Computed values

Within r2SCAN, substitutional germanium on the antimony site in zincblende AlSb (on 1 of 16 sublattice sites) is found to have an a-axis length of 6.154 Å, a doped-site bond distance d_avg, averaged over the 4 nearest neighbours of 2.479 Å and a relative change in volume per atom of -1.391 %.
A nanosheet of SnHf₂S₆ in C2/m (1L) was studied in SevenNet-0+D3(BJ) (machine-learned potential), where its ΔEf equals -1.23 eV atom⁻¹.
TiZrGe₂Si₂ in C2 was studied in PBE, where its ΔEf equals -0.48 eV atom⁻¹.
Within PBEsol+D3, an ordered GaP₀.₄As₀.₆(112̄0) slab in R3m (3.9 Å thick) is found to have an electron affinity χ of 3.58 eV.
N substituting for O in CuO in P42/mmc (6.25% N) was studied in LDA, where its a-axis length equals 2.856 Å, its lattice constant c equals 5.050 Å, its doped-site bond distance d_avg, averaged over the 4 nearest neighbours equals 1.871 Å and its relative change in volume per atom equals -0.378 %.
Within PET-OMat-S (machine-learned potential), Cu₂Pt in I4/mmm is found to have a ΔEf of -0.12 eV atom⁻¹.
Within PET-OMat-S (machine-learned potential), substitutional manganese on the titanium site in VTiSi₄ in C2 (on 1 of 6 sublattice sites) is found to have a substitutional energy of 1.66 eV.
Within HSE06@PBE, the (100) surface of HfO2 in P42/nmc (3.6 Å film) is found to have a calculated Eg (direct) of 5.689 eV. As measured, bulk HfO2 (phase not stated) has a smallest direct gap of 5.9 eV.
Within r2SCAN, a Ni₂CoFe₅(010) slab in Cmm2 (9.6 Å thick) is found to have an average DOS within approximately ±0.2 eV of the Fermi level of 0.696 states/eV per atom, a DOS spin polarization near EF of -61.33 % and a largest local spin magnetic moment μ_spin of 3.153 μB.
A nanosheet of In₃Se₂S in Cm (1L) was studied in HSE06@PBE, where its calculated VBM–CBM gap equals 2.39 eV.
a rutile-type SiO₂(001) slab (16.2 Å thick) was studied in HSE06@PBE, where its calculated VBM–CBM gap equals 4.40 eV. As measured, bulk SiO2 (P42/mnm) has an optical gap of 8.75 eV (single crystal, 290 K, optical absorption threshold).
Within LDA, the (001) surface of CdSb in Pbca (8.7 Å film) (remark: doubtful: it includes the strain energy of another functional's geometry) is found to have a surface energy of 0.40 J/m².